Calculated properties

Ta4SnO11 (No. 182), (11-20) slab by r²SCAN => E_surf 1.04 J/m2
CoMn3Si6 (No. 116) by r²SCAN => crystal density 5.39 g/cc, ΔE vs. competing phases 155 meV atom⁻¹, atomisation energy per atom 4.40 eV per atom, D(E_F) 0.36 per eV per atom
CoNdGe (No. 129) by r2SCAN+rVV10 => V/N 19.8 Å^3/atom; vs measured: volume = 19.38 Å³/atom (diffraction)
Ni3CoSi6P2 (No. 166) by r²SCAN => crystal density 4.96 g/cc, ΔE vs. competing phases 152 meV atom⁻¹, atomisation energy per atom 4.72 eV per atom, D(E_F) 0.31 per eV per atom
Zn8Mg3SiTe12 (No. 1) by HSEsol => total magnetic moment per atom 0.00 Bohr magnetons per atom
CoFe2Ba (No. 63) by r²SCAN => area-weighted mean surface energy from the Wulff construction 0.62 J/m2, flatness of the Wulff construction 1.05, elongation ratio of the Wulff shape 1.62, sphericity (Wulff construction) 0.90, E_form (5 nm NP) 0.566 eV per atom
Hf3ScMnN5 (No. 8), neutral missing Mn atom (v_Mn) by r²SCAN => change in total cell magnetization due to one vacancy 4.54 Bohr magnetons
WS2 (No. 194) by HSE06+D3 => calculated electronic band gap 1.29 eV; vs measured: band gap = 1.4 eV (layered van der Waals crystal, 300 K, ionic liquid-gated ambipolar transistor transfer curves)
TaO5As (No. 29) by r²SCAN => calculated electronic band gap 4.29 eV
Sn8Cd7Cu16EuTe24S8 (No. 8) by r2SCAN+rVV10 (remark: the magnetic order is undecided) => total magnetic moment per atom 0.11 Bohr magnetons per atom
Sc2Hf3N6 (C2/m) by r²SCAN => shear modulus of elasticity 142 GPa, Young's modulus 343 GPa
Sc3Ti5SbO16 (C2/m), no spin by r²SCAN => crystal density 3.98 g/cc, atomisation energy per atom 6.59 eV per atom
VS (No. 62) by BEEF-vdW => largest atom-resolved magnetic moment 0.74 Bohr magnetons, J_s 0.00 T, absolute spin polarisation at the Fermi level 0.00 %, energy by which FM order is favored over the best competing order -10 meV per magnetic atom
Rh2SrGe2 (No. 139), (105) slab by r²SCAN => work function 3.16 eV
Pd7La6Se3 (No. 123) by r²SCAN => total magnetic moment per atom 0.00 Bohr magnetons per atom
SnBaS2 (No. 14), In at the Sn position (In_Sn) by the study of a defect (r2SCAN, along one configuration coordinate) => room-temperature linewidth of the acceptor emission band 0.45 eV, Huang–Rhys parameter S of the defect center 30.0